zabuyelite (lithium carbonate) in C2/c, no. 15 | DFT-HSE06 | calculated band gap: 7.3 eV [expt.: optical gap = 7.5 eV (roughly, between 7.1 and 7.6 eV by the onset's assumed shape, at 295 K, by reflection electron energy loss spectroscopy)]
RbBiO2 in C2/c | DFT-HSE06 | calculated band gap: 3.0 eV
beta-gallium oxide in C2/m, no. 12 | DFT-HSE06 | calculated band gap: 4.2 eV [expt.: band gap = 4.9 eV (bulk)]
Hf7Sn8TcF48 in Fm-3m | r2SCAN0 | calculated band gap: 5.4 eV
orthorhombic Mg2InPN4 in Pmn21, no. 31 | DFT-HSE06 | calculated band gap: 3.2 eV
monoclinic strontium titanium oxide (Sr2Ti6O13) in C2/m, no. 12 | DFT-r2SCAN | calculated band gap: 0.1 eV
triclinic bismuth scandium indium oxide (Bi17ScIn6O36) in P1, no. 1 | r2SCANh | calculated band gap: 3.3 eV
ScVSi in Immm | r2SCAN+rVV10 | calculated band gap: 0.0 eV
orthorhombic holmium rhodium oxide (HoRhO3) in Pnma, no. 62 | DFT-HSE06 (remark: 4f levels left out) | calculated band gap: 2.7 eV
PbHgO2 in R-3m | DFT-HSE06 | calculated band gap: 2.0 eV
orthorhombic Tb(SeO3)Cl in Pnma, no. 62 | DFT-HSE06 (remark: 4f levels left out) | calculated band gap: 6.0 eV
Sc2Te in C2/m | r2SCAN+rVV10 | calculated band gap: 0.0 eV